Calculations on a free-standing 2D crystal of orthorhombic SeSn (Pnma) (number of layers: 3) with rev-vdW-DF2 (remark: doubtful) yield a directionally averaged hole effective mass (harmonic mean) of 0.214 mₑ.
Calculations on Si substituting for Al (next to 1 Cu and 3 Pt) in PtCu2Al6 (P-3m1) (16.7% Si) with revTPSS yield a density of states within about 0.4 eV of the Fermi energy of 0.283 states/eV per atom.
With LDA, we obtain for a neutral Sn interstitial (Sn_i) in trigonal Ge2Si3Sn (P3m1) (+1% biaxial strain in the (0001) plane of the ordered structure, 24-atom supercell, referenced to the pure elements) (remark: doubtful: it includes the strain energy of another functional's geometry) a formation enthalpy of 2.98 eV.
With PET-MAD-S 1.6 (machine-learned potential), we obtain for the orthorhombic NbSi4Ti(010) surface (Amm2) (5.3 Å thin film) a surface energy of 2.23 J/m².
Calculations on the AlSb(110) surface (6.5 Å thin film) with PBE yield a WF of 4.91 eV. In the lab, it shows a work function of 4.86 eV (single crystal, (110) face, 300 K).
Calculations on wurtzite BeO (P6_3mc) with LDA yield a calculated band gap of 7.32 eV. As measured, BeO (P63mc) has a band gap of 10.59 eV (ground-state structure, not zinc-blende).
With PBE+D3(BJ), we obtain for monoclinic MoS3Se3W2 (Cm) a directionally averaged hole effective mass (harmonic mean) of 0.739 mₑ.
Calculations on tetragonal AlBP2 (P-4m2) with PBEsol+D3(BJ) (remark: doubtful: the k-points may have missed a band edge, or a crossing of bands) yield a calculated widest DOS gap near the Fermi level EF of 0.572 eV and a calculated energy separation between the highest filled and lowest empty states of 0.572 eV.
Calculations on a neutral Li interstitial (Li_i) in ilmenite-type LiO3Ta (40-atom cell, chemical potentials of the pure elements) with TPSS (remark: doubtful: it includes the strain energy of another functional's geometry) yield a formation enthalpy of -0.03 eV.
With r²SCAN, we obtain for monoclinic CoIrPt6Si8 (Cm) an enthalpy of formation of -0.69 eV per atom.
With r²SCAN, we obtain for Ti-site Mo (MoTi) in triclinic HfN4Ti2Zr (P-1) (1 out of 8) an a-axis lattice constant of 3.133 Å, a cell parameter along the b axis of 5.350 Å, a unit-cell parameter c of 5.441 Å, an avg. dopant–NN distance (6 neighbors) of 2.239 Å and a relative change in mean atomic volume of 0.265 %.
Calculations on the trigonal AlIn2Sb3(11-20) surface (P3m1) (6.7 Å thin film) with PBE yield an EA of 4.57 eV.
With r²SCAN+rVV10, we obtain for a free-standing 2D crystal of rhombohedral Bi2GeS2Te2 (R3m) (number of layers: 2) (remark: doubtful) an EA of 5.33 eV.
With PBEsol, we obtain for a neutral vacant Si site (VSi) in alpha-quartz O2Si (supercell size: 27 atoms) a total spin moment per cell of 4 μB and a maximum atom-resolved spin moment of 0.829 μB.
With r²SCAN+rVV10, we obtain for orthorhombic HfN5Zr4 (Immm) (remark: doubtful: it includes the strain energy of another functional's geometry) an enthalpy of formation of -2.07 eV per atom.
With PBEsol, we obtain for Pd-site Li (LiPd) (next to 4 Mn, 4 Ni and 4 Pd) in orthorhombic FeMnNi3Pd3 (Pmmm) (with 8.33% lithium) a density of states within about 0.4 eV of the Fermi energy of 0.722 states/eV per atom, a spin polarization P close to the Fermi level of -27.33 %, a total spin moment per cell of 37.78 μB and a maximum atom-resolved spin moment of 3.623 μB.
With LDA, we obtain for PdSe (P42/mmc) a mean atomic volume of 21.1 Å³ per atom. Experiment gives PdSe (P42/mbc) a volume of 19.50 Å³/atom (153 K, diffraction).
Calculations on CdI2-type Se2Sn with r²SCAN+D3(BJ) yield an a-axis lattice constant of 3.830 Å and a unit-cell parameter c of 6.196 Å. In experiments on it, a = 3.81, c = 6.14 Å (single crystal).
Calculations on Li-site Cd (CdLi) in hexagonal BaBiLi (P-62m) (with 16.7% cadmium) with PBE yield an a-axis lattice constant of 8.401 Å, a unit-cell parameter c of 5.105 Å, an avg. dopant–NN distance (12 neighbors) of 3.640 Å and a relative change in mean atomic volume of 0.787 %.
With PBEsol, we obtain for Bi substituting for Hf in Mg2GeHfO6 (R3) (1 in 4) a substitutional energy of 7.82 eV.
Calculations on InAlSb2 (R3m) with HSE06@PBE yield a calculated widest DOS gap near the Fermi level EF of 0.892 eV and a calculated energy separation between the highest filled and lowest empty states of 0.892 eV.
Calculations on a free-standing 2D crystal of monoclinic S4Se2Sn3 (Cm) (number of layers: 2) with PET-OMAD-S+D3(BJ) (machine-learned potential) yield an energy of cleavage of 0.56 J/m².
Calculations on a free-standing 2D crystal of Sb2Se2SnTe2 with PBE yield an electron effective mass of 0.10 mₑ.
Calculations on a (110) film of SrCaPBr (about 9 Å thick (on the ordered crystal's own axes)) with PBE yield a calculated band gap of 0.63 eV.